Simulation summary

Calculations on barium oxide (BaO) (space group P6_3/m) with r²SCAN (remark: without LO-TO splitting) yield a highest Γ-point phonon frequency of 405 cm-1. Experiment gives BaO (Fm-3m) a highest zone-centre phonon of 146 cm⁻¹ (infrared TO mode).
With r²SCAN+D4, we obtain for RbK3Na4S4 (space group I4mm) a mean electronic dielectric constant ε_∞ of 3.259, a directionally averaged long-wavelength refractive index of 1.805 and a birefringence (n_e − n_o) of 0.008.
With AM05, we obtain for Ba2ScO3Cl (space group P4/nmm) a calculated electronic band gap of 3.55 eV.
Calculations on IrCuAl6 (space group P4/mmm) with PBEsol+SOC yield a calculated electronic band gap of 0.00 eV.
With r²SCAN+D3(BJ), we obtain for orthorhombic silicon disulfide (space group Ibam) a cell parameter a of 5.499 Å, a cell length b of 9.601 Å, a unit-cell parameter c of 5.517 Å, a ρ_calc of 2.103 g/cm^3 and a nearest-neighbor distance averaged over all atoms of 2.131 Å. Experimentally, SiS2 (Ibam) has a = 5.564 Å (structure determination, on the paper's own axes) and a density of 2020 kg/m³ (298 K).
With optB88-vdW, we obtain for indium monosulfide (InS) (space group F-43m) a density of electronic states g(E) within roughly 0.2 eV on either side of the Fermi level of 0.593 states/eV per atom, a ⟨v_F⟩ of 4.557 10⁵ m/s and a relative energy vs. the R-3m polymorph of 264.0 meV/atom.
With PBEsol, we obtain for V4CN (space group C2/m) a density of electronic states g(E) within roughly 0.2 eV on either side of the Fermi level of 0.543 states/eV per atom, a G_VRH of 139.5 GPa, a Hill-averaged Young's modulus of 351.7 GPa, a direction-averaged ω_p of 4.026 eV, a ⟨ρλ⟩ (orientational average) of 11.39 10⁻¹⁶ Ω m² and a VRH Poisson's ratio of 0.261.
Calculations on Hf3TiO8 (space group C2/m) (biaxially strained by -2.4% in the (001) plane) with RS-DDH yield a calculated electronic band gap of 4.68 eV.
Calculations on MgPt6Zn (space group Fm-3m) with r²SCAN yield an electrical resistivity at 300 K of 16.1 μΩ cm.
With PET-OMAD-S (machine-learned potential), we obtain for Zr2Ti2SnSb (space group I4mm) (remark: without LO-TO splitting) a highest Γ-point phonon frequency of 283 cm-1.
Calculations on Ca2SCl2 (space group R-3m) with rev-vdW-DF2 yield a calculated electronic band gap of 3.63 eV.
Calculations on MgYScIn (space group F-43m) with PET-OMAD-S (machine-learned potential) yield a G_VRH of 23.04 GPa, a Hill-averaged Young's modulus of 60.62 GPa, a stiffness matrix element C11 of 62.09 GPa, a stiffness matrix element C12 of 51.13 GPa, a stiffness matrix element C44 of 53.37 GPa and a VRH Poisson's ratio of 0.316.
With rVV10, we obtain for ZrReS2Te2 (space group P3m1) (remark: without LO-TO splitting) a highest Γ-point phonon frequency of 334 cm-1.
Calculations on KGaSi (space group P-6m2) with r²SCAN yield a formation enthalpy of -0.19 eV atom⁻¹.
Calculations on MgCd7SSe7 (space group P3m1) (-1.5% biaxial strain in the (0001) plane, other dimensions held) with HSE06 (remark: without LO-TO splitting) yield a highest Γ-point phonon frequency of 316 cm-1.
Calculations on AgCu3Al2 (space group P3m1) with sX-LDA yield a calculated electronic band gap of 0.00 eV.
Calculations on V3PtS3Se5 (space group P3m1) with PBEsol+SOC yield a density of electronic states g(E) within roughly 0.4 eV on either side of the Fermi level of 0.609 states/eV per atom, a maximum site-projected spin moment of 1.074 Bohr magnetons and a maximum absolute m_orb over all atomic sites of 0.013 Bohr magnetons.
With HISS+SOC, we obtain for Rb2AuH5 (space group I4mm) (biaxially strained by +2.4% in the (001) plane) a volume of 20.4 Å3/atom.
With PBEsol, we obtain for YHfIr2 (space group P4/mmm) a frequency of the lowest Γ-point optical mode (negative values denote imaginary frequencies) of 85.81 cm-1, a ρ_ab (phonon-limited, 300 K) of 25.69 μΩ cm, a c-axis resistivity due to electron-phonon scattering at 300 K of 16.50 μΩ cm, an EPC constant λ of 0.472 and a 300 K electron mean free path of 7.556 nm.
With PBEsol, we obtain for Hf4FeNi (space group P4/mmm) (lattice parameters set to Ti4FeNi values) (remark: without LO-TO splitting) a highest Γ-point phonon frequency of 246 cm-1.
Calculations on CaHf2Ir2 (space group I4/mmm) (on the lattice of CaNb2Ir2) with r²SCAN yield a nearest-neighbor distance averaged over all atoms of 2.702 Å and an average Hf-site bond length (4 nearest neighbors) of 2.614 Å.
Calculations on GaB2NSb2 (space group P3m1) (lattice parameters set to GaB2NAs2 values) with r²SCAN yield a nearest-neighbor distance averaged over all atoms of 1.877 Å and an average first-shell bond length around the Sb site of 2.095 Å.
With PBEsol, we obtain for Ti2Mg (space group Cmcm) (lattice parameters set to Ti2In values) a frequency of the lowest Γ-point optical mode (negative values denote imaginary frequencies) of 47.10 cm-1.
With r²SCAN, we obtain for LuVSe4 (space group I4_1/a) a formation enthalpy of -1.04 eV atom⁻¹.